DFT results

## Ag2CuSn in P21/m, Pb_Ag (11-fold site), (001) biaxial strain ε∥ = -1.2% (ordered-cell indexing), 25% Pb
PBE results
a-axis length: 4.931 Å
b lattice parameter: 4.604 Å
unit cell dimension c: 7.260 Å
mean dopant–neighbour distance over the 11 closest atoms: 3.207 Å
ΔV_atom/V_atom: 13.58 %

## orthorhombic CaCl2 in Pnnm, S substituting for Cl, 25% S
PBEsol results
a-axis length: 5.910 Å
b lattice parameter: 6.529 Å
unit cell dimension c: 4.146 Å
mean dopant–neighbour distance over the 3 closest atoms: 2.783 Å
ΔV_atom/V_atom: -2.687 %

## Sc4AlN5 in C2/m
PBE results
a-axis length: 10.39 Å
b lattice parameter: 3.136 Å
unit cell dimension c: 7.682 Å
mass density: 4.207 g cm⁻³
avg. NN distance rNN: 2.187 Å
β (conventional cell): 119.2 deg

## AlAs3Ga2 in I-4m2
PBE results
a-axis length: 4.072 Å
unit cell dimension c: 17.26 Å

## Mo2S3Te in Imm2, Re_Mo (next to 2 S and 4 Te), 1 of 8 replaced
PBE+D3(BJ) results
a-axis length: 3.214 Å
b lattice parameter: 25.33 Å
unit cell dimension c: 5.559 Å
mean dopant–neighbour distance over the 6 closest atoms: 2.588 Å
ΔV_atom/V_atom: -1.089 %

## O6Sr2TaTi in P4/mmm, Ba_Sr, 1 of 8 replaced
PBEsol results
a-axis length: 3.977 Å
unit cell dimension c: 7.953 Å
mean dopant–neighbour distance over the 12 closest atoms: 2.847 Å
ΔV_atom/V_atom: 0.704 %

## Ta5NbC6 in P2/m
PBEsol results
a-axis length: 5.447 Å
b lattice parameter: 3.140 Å
unit cell dimension c: 7.694 Å
β (conventional cell): 90.01 deg

## Ir3O8Rh in Cmmm
LDA results
a-axis length: 6.271 Å
b lattice parameter: 6.295 Å
unit cell dimension c: 6.242 Å

## Cu2H in C2/m
r2SCAN results
a-axis length: 4.517 Å
b lattice parameter: 2.610 Å
unit cell dimension c: 4.599 Å

## Cd2As2O7, (110) film, about 11 Å thick
PBEsol results
a-axis length: 4.906 Å
b lattice parameter: 5.734 Å
avg. NN distance rNN: 1.803 Å
vertical distance between the top and bottom atoms: 10.02 Å

## As2Be2Ca in P-3m1
r2SCAN results
a-axis length: 3.879 Å
unit cell dimension c: 6.798 Å
observed: a = 3.876 Å (Guinier powder X-ray diffraction)

## T′-lanthanum copper oxide in I4/mmm
PBEsol results
a-axis length: 3.962 Å
unit cell dimension c: 12.49 Å
mass density: 6.867 g cm⁻³
avg. NN distance rNN: 2.194 Å
closest atom–atom distance: 1.981 Å
observed: a = 3.77, c = 13.25 Å (K2NiF4 type); La2CuO4 (Cmce): density = 7.03 g/cm³ (single crystal, annealed in N2)

## Ga3InSe2Te2 in P3m1
PBE+D3(BJ) results
a-axis length: 3.996 Å
unit cell dimension c: 16.25 Å

## MnRb2Te2 in C2/c
PBEsol results
a-axis length: 10.31 Å
b lattice parameter: 14.56 Å
unit cell dimension c: 7.006 Å

## Cd2Pb3Te5 in C2/m, In_Cd, dopant: In, 16.7%
PBEsol results
a-axis length: 14.70 Å
b lattice parameter: 4.432 Å
unit cell dimension c: 10.86 Å
mean dopant–neighbour distance over the 6 closest atoms: 3.091 Å
ΔV_atom/V_atom: 0.500 %

## LaFeO3 (lanthanum iron oxide) in R-3c
PBEsol results
a-axis length: 5.442 Å
unit cell dimension c: 13.09 Å

## CdS3SeZn3 in Pm, As_Se, ε_biaxial = +1%, strain plane (001) in the ordered-cell basis, doping level 1/4
PBEsol results
a-axis length: 6.501 Å
b lattice parameter: 3.942 Å
unit cell dimension c: 6.730 Å
mean dopant–neighbour distance over the 4 closest atoms: 2.415 Å
ΔV_atom/V_atom: 0.002 %

## BiSb3Se2Te4 in Cm
PBE+D3(BJ) results
a-axis length: 7.302 Å
b lattice parameter: 4.216 Å
unit cell dimension c: 19.76 Å

## GeO8Si3 in P2/m, In_Si (site 1 of 2), 1 of 12 replaced
PBEsol results
a-axis length: 4.295 Å
b lattice parameter: 2.771 Å
unit cell dimension c: 8.614 Å
mean dopant–neighbour distance over the 6 closest atoms: 2.053 Å
ΔV_atom/V_atom: 3.755 %

## CNZr3 in R32
PBEsol results
a-axis length: 5.654 Å
unit cell dimension c: 15.77 Å

## Nb3Te4 in P63/m
PBE results
a-axis length: 10.79 Å
unit cell dimension c: 3.636 Å
mass density: 7.148 g cm⁻³
avg. NN distance rNN: 2.802 Å
closest atom–atom distance: 2.786 Å
observed: a = 10.671, c = 3.647 Å

## As3Ga6PSb2 in Pmm2, Sn_Ga (site 5 of 6), dopant: Sn, 8.33%
PBE results
a-axis length: 4.212 Å
b lattice parameter: 4.190 Å
unit cell dimension c: 17.67 Å
mean dopant–neighbour distance over the 4 closest atoms: 2.719 Å
ΔV_atom/V_atom: 2.999 %

## Fe3Ni2Pt in Cmmm
PBE results
a-axis length: 3.664 Å
b lattice parameter: 10.86 Å
unit cell dimension c: 3.687 Å
mass density: 10.86 g cm⁻³
avg. NN distance rNN: 2.536 Å
closest atom–atom distance: 2.496 Å

## CaN2 (calcium pernitride) in I4/mmm, C_N, dopant: C, 10%
r2SCAN results
a-axis length: 3.604 Å
unit cell dimension c: 5.999 Å
average distance from the dopant atom to the nearest neighboring atom: 1.205 Å
ΔV_atom/V_atom: 1.974 %

## CoFeGeV in F-43m, Cr_V, 1 of 8 replaced
PBE results
a-axis length: 5.741 Å
mean dopant–neighbour distance over the 8 closest atoms: 2.507 Å
ΔV_atom/V_atom: -0.252 %

## GeSi3 in P-4m2, As_Ge, 1 of 8 replaced
PBEsol results
a-axis length: 3.878 Å
unit cell dimension c: 5.503 Å
mean dopant–neighbour distance over the 4 closest atoms: 2.430 Å
ΔV_atom/V_atom: -0.352 %

## BiSbSe4Sn, 2D sheet
r2SCAN results
a-axis length: 4.134 Å
vertical distance between the top and bottom atoms: 10.44 Å

## HfSnSi2O8 in I-4m2, Al substituting for Si (site 1 of 2), 1 in 6
PBEsol results
a-axis length: 6.547 Å
unit cell dimension c: 6.084 Å
mean dopant–neighbour distance over the 4 closest atoms: 1.747 Å
ΔV_atom/V_atom: 1.056 %

## CN2Nb2Ta in P3m1
PBE results
a-axis length: 2.990 Å
unit cell dimension c: 8.625 Å

## MgZn2-type Be2Cr
PBE results
remark: doubtful
a-axis length: 4.203 Å
unit cell dimension c: 6.893 Å
observed: a = 4.239, c = 6.919 Å (MgZn2 type)

## AlPt in P4/mmm
PBEsol results
a-axis length: 3.192 Å
unit cell dimension c: 2.814 Å
mass density: 12.86 g cm⁻³
avg. NN distance rNN: 2.660 Å
closest atom–atom distance: 2.660 Å
observed: AlPt (P213): density = 12.8 g/cm³ (X-ray)

## MoSSe7W3 in P3m1, Br_Se (site 7 of 7), 1 of 28 replaced
PBE+D3(BJ) results
a-axis length: 3.261 Å
unit cell dimension c: 25.42 Å
mean dopant–neighbour distance over the 3 closest atoms: 2.617 Å
ΔV_atom/V_atom: -0.032 %